With r2SCAN, we obtain for the (100) surface of Yb2Pd2Cd (space group P4/mbm) a surface energy of 1.08 J m⁻². Calculations on silver-doped SnS with a dopant concentration of 10^19.1 cm⁻³, grown at 400 °C and anion share 1 with r2SCAN yield a log10 hole carrier concentration (cm-3) of 19.81, an acceptor transition level relative to the VBM of 0.00139 eV, a log10(compensating charge concentration [cm^-3]) of 13.62 and a supersaturation of the dopant of -0.0405 eV. Calculations on Ba$_{4}$Al$_{2}$Hf$_{2}$O$_{11}$ (space group P6$_{3}$/mmc) with r2SCAN yield a decomposition energy ΔE$_{d}$ (compound minus competing phases) of 40 meV per atom. With r2SCAN+U, we obtain for Rb2NiF6 (space group Fm-3m) an atomic volume of 16.5 Å3/atom. In experiments on Rb2NiF6 (Fm-3m), the volume is 16.83 Å³/atom (diffraction). With r2SCAN, we obtain for NdAuO$_{2}$ (space group P6$_{3}$/mmc) a mass density of 8.37 g/cm³ and a decomposition energy ΔE$_{d}$ (compound minus competing phases) of 80 meV per atom. Calculations on CaSc$_{4}$Ga$_{5}$ (space group Cmcm) with PBE yield a computed energy gap of 0.00 eV. With LDA, we obtain for the TaC–HfO$_{2}$–SiO$_{2}$ heterostructure with 1.8 nm of HfO$_{2}$, 0.5 nm of SiO$_{2}$, an oxygen plane hosting 3 N and a contact plane hosting 4 Hf a gate-source threshold voltage of -0.308 V, a log10(J$_{G}$) of -0.260 A/cm², a metal gate EWF of 3.89 eV and a work of separation per unit area of 8.72 J m⁻². Calculations on the (101) surface of LaIrZnSnGe (space group P4/nmm) with RPBE yield an adsorption energy of CH$_{3}$ calculated with the RPBE functional of 0.91 eV.